orthorhombic Sr2Mn2O5 (#55) by r2SCAN+U+rVV10 -> average volume per atom 12 Å³/atom; vs expt.: volume 12.58 Å³/atom (diffraction)